Calculated properties

triclinic Y$_{4}$CoCr$_{3}$O$_{12}$ (space group P$\bar{1}$, no. 2) by r2SCAN+U → spontaneous magnetization 0.16 T
monoclinic Y$_{2}$CoGe$_{2}$ (space group C2/m, no. 12) by r2SCAN → spontaneous magnetization 0.057 T, spin polarisation P(E$_{F}$) -59 %
tetragonal Ni$_{3}$Pd (space group I4/mmm, no. 139) by r2SCAN → spontaneous magnetization 0.67 T, spin polarisation P(E$_{F}$) -78 %; vs measured: Ni0.75Pd0.25 (alloy, Fm-3m): saturation moment per atom 0.59 μB
Cs2Ce2TeS3 (space group P3m1) by r2SCAN+rVV10 → spontaneous magnetization 0.086 T
monoclinic NaNiAl$_{3}$Cl$_{12}$ (space group P2$_{1}$/c, no. 14) by r2SCAN+U+rVV10 → spontaneous magnetization 0.052 T
Cr4PuSe8 (space group R-3m) by r2SCAN → spontaneous magnetization 0.62 T, spin polarisation P(E$_{F}$) 100 %
Ta2WTe2Se4 (space group P3m1) by r2SCAN+rVV10 → spontaneous magnetization 0.082 T, spin polarisation P(E$_{F}$) -38 %
PdU2S4 (space group Fdd2) by r2SCAN → spontaneous magnetization 0.31 T
Am6HfO12 (space group R-3) by r2SCAN → spontaneous magnetization 1.43 T, spin polarisation P(E$_{F}$) 100 %
La2FeCo (space group R3m) by r2SCAN+rVV10 → spontaneous magnetization 0.38 T, spin polarisation P(E$_{F}$) 42 %
hexagonal Ti$_{5}$NbGa$_{3}$ (space group P6$_{3}$/mcm, no. 193) by r2SCAN → spontaneous magnetization 0.12 T, spin polarisation P(E$_{F}$) 18 %
tetragonal La$_{4}$Au (space group I4/mmm, no. 139) by r2SCAN → spontaneous magnetization 0.064 T, spin polarisation P(E$_{F}$) 22 %
rhombohedral Ta$_{2}$MnCo$_{3}$ (space group R$\bar{3}$m, no. 166) by r2SCAN → spontaneous magnetization 0.56 T, spin polarisation P(E$_{F}$) -55 %
orthorhombic NpP$_{2}$S$_{7}$ (space group Fddd, no. 70) by r2SCAN+rVV10 → spontaneous magnetization 0.14 T
monoclinic Na$_{2}$CeSnCl$_{8}$ (space group P2/m, no. 10) by r2SCAN+rVV10 → spontaneous magnetization 0.053 T, spin polarisation P(E$_{F}$) 46 %
monoclinic Sc$_{4}$ZrRh (space group C2/m, no. 12) by r2SCAN → spontaneous magnetization 0.017 T, spin polarisation P(E$_{F}$) 11 %